Computed values

According to DFT (r2SCAN), Na2PO3 in C2/m has a formation energy from the elements of -2.30 eV per atom.

At the hybrid DFT (HSE06) level, Hf<sub>2</sub>(CN<sub>2</sub>)N<sub>2</sub> in P-3m1 shows a theoretical E<sub>g</sub> of 3.56 eV.

At the r2SCAN+rVV10 level, K2AuGa in P4/nmm shows a volumetric mass density of 4.04 g/cc, a signed distance to the hull of all other phases (positive above) of 55 meV per atom, an energy of cohesion of 2.36 eV per atom and a density of states at the Fermi level of 0.37 per eV per atom.

At the DFT (r2SCAN) level, Co<sub>7</sub>Al<sub>3</sub> in C2/m shows a V/N of 11.4 Å³/atom.

At the DFT (r2SCAN) level, LaPdHg in P-62m shows a modulus of elasticity in shear of 25 GPa and a Young's modulus E of 69 GPa.

When Sb2Se3 (Pnma) is measured, the band gap is 1.2 eV (orthorhombic). According to HSE06+D3, Sb<sub>2</sub>Se<sub>3</sub> in Pnma has a theoretical E<sub>g</sub> of 1.36 eV.

According to r2SCAN+D4, TaBSe in R-3m has a sliding barrier ΔE<sub>slide</sub> of 2.10 meV/Å² and an interlayer slip barrier (harder-to-shear interface if there are two) of 2.10 meV/Å².

Measurements on Y3GaO6 (Cmc21) find a band gap of 5.49 eV (powder, UV-visible absorption). According to evGW0, Y3GaO6 in Cmc21 has a theoretical E<sub>g</sub> of 6.27 eV.

At the DFT (r2SCAN) level, Sr<sub>2</sub>ZrSn(BO<sub>3</sub>)<sub>4</sub>(10-14) surface in R-3 shows an E<sub>surf</sub> of 0.79 J m⁻².

At the DFT (r2SCAN) level, TiNb<sub>2</sub>C<sub>3</sub> in C2/m shows a formation energy from the elements of -0.78 eV per atom.

According to DFT (r2SCAN), Pd<sub>5</sub>In<sub>2</sub>Al in Pbam has a bulk modulus B<sub>0</sub> of 152 GPa.

When CaWO4 (I41/a) is measured, the volume is 13.03 Å³/atom (diffraction). At the AFQMC on the volume (with the RPA's size correction) level, tetragonal CaWO<sub>4</sub> shows an AFQMC equilibrium volume of 12.96 Å³/atom and a relative AFQMC correction to the equilibrium volume of 1.4 %.

According to DFT (r2SCAN), Ti5Hg2C3 in R-3m has a formation energy from the elements of -0.76 eV per atom.

At the HSE06, as a correction to r2SCAN+rVV10 level, LaAsO<sub>3</sub>(110) surface in P2<sub>1</sub>/c (remark: the crystal distorts in a learned potential) shows an ionization potential from the HSE06 hybrid functional of 5.89 eV and an EA (HSE06, most stable surface) of 1.10 eV.

According to DFT (r2SCAN), Zr<sub>3</sub>Ge(001) surface in P4<sub>2</sub>/n has an electron work function of 3.79 eV.

According to an optimally tuned hybrid (PBE-based, with a spin-orbit correction), rock-salt LiBr has a theoretical lowest direct band gap minus fundamental band gap from the optimally tuned hybrid of 0.00 eV.